First-principles data

When Cs2Zn3N2Se (P6/mmm) is calculated with DFT-PBE, the calculated bandgap energy is 0.27 eV.

When InAsOF5 (C2/m) is calculated with HSE06@PBE, the calculated bandgap energy is 2.17 eV.

When SnMoO5 (P21/m) (biaxially strained by -0.8% in the (001) plane) is calculated with DFT (LDA), the calculated bandgap energy is 2.26 eV.

We ran DFT-PBE on BaNCTeCl (P21/m) (biaxially strained by +2.4% in the (100) plane) and found that its calculated bandgap energy is 2.83 eV.

When Ag2ClBr (P3m1) is calculated with DFT (LDA), the calculated bandgap energy is 0.71 eV.

When cubic BaZrO3 (Pm-3m) is calculated with GW (G0W0 from PBE), the calculated bandgap energy is 4.60 eV. Experiment gives it a band gap of 5.3 eV (cubic perovskite).

We ran GW (G0W0 from PBE) on CaTiO3 (Pm-3m) (in the PbTiO3 lattice) and found that its calculated bandgap energy is 3.09 eV. Experimentally, unstrained CaTiO3 (orthorhombic, Pnma) has a band gap of 3.6 eV.

We ran AM05 on GaAlSb2 (P-4m2) and found that its calculated bandgap energy is 0.64 eV.

We ran HSE06@PBE on Li8HfO6 (R-3) and found that its calculated bandgap energy is 7.33 eV.

When Al3In2N5 (R-3m) (in the Sc3In2N5 lattice) is calculated with HSEsol, the calculated bandgap energy is 1.61 eV.

We ran GW (G0W0 from PBEsol) on Ti2PtNiSn2 (R3m) (in the Zr2PtNiSn2 lattice) and found that its calculated bandgap energy is 0.72 eV.

When MgTeO (R3) is calculated with RPBE, the calculated bandgap energy is 0.42 eV.

We ran HSE06@PBE on monoclinic HfO2 (6 GPa) and found that its calculated bandgap energy is 6.11 eV. When HfO2 (monoclinic, P21/c) at ambient pressure is measured, the band gap is 5.7 eV.

We ran GW (G0W0 from PBE) on Ge2SSe (Pmn21) (uniaxially strained by -1% along [100]) and found that its calculated bandgap energy is 1.09 eV. In the lab, unstrained Ge2SSe (alloy, Pnma) shows a band gap of 1.28 eV (optical absorption).

We ran DFT-r2SCAN on a two-dimensional structure of PbSe (in the SnSe lattice) and found that its calculated bandgap energy is 1.40 eV.

When a two-dimensional structure of InGaSe2 (biaxial strain ε∥ = +4%) is calculated with DFT (LDA), the calculated bandgap energy is 0.90 eV.

We ran DFT-PBE on Cu3CoNi2P3 (Amm2) (biaxially strained by -0.5% in the (010) plane) and found that its calculated bandgap energy is 0.00 eV.

We ran PW91 on TaVO5 (I4mm) (in the TaNbO5 lattice) (remark: doubtful: the gap is so narrow that the bands may be crossed or inverted) and found that its calculated bandgap energy is 0.08 eV.

We ran GW (G0W0 from PBE) on Ti2CO2 (I-4m2) (uniaxially strained by +3% along [100]) and found that its calculated bandgap energy is 1.70 eV.

When Zr2TiSe6 (P-3m1) is calculated with HSEsol (remark: doubtful: the step to a band edge, which was taken from another method's bands, may not hold here), the calculated bandgap energy is 0.43 eV.

We ran HSEsol on half-Heusler LuPtBi and found that its calculated bandgap energy is 0.00 eV.

We ran HSE06@PBE on SrMgF4 (R-3m) and found that its calculated bandgap energy is 8.09 eV.

We ran GLLB-SC on WMoTe4 (P-6m2) and found that its calculated bandgap energy is 1.10 eV.

When Co2LaTaN4 (I-4m2) (6 GPa) is calculated with TPSS, the calculated bandgap energy is 0.00 eV.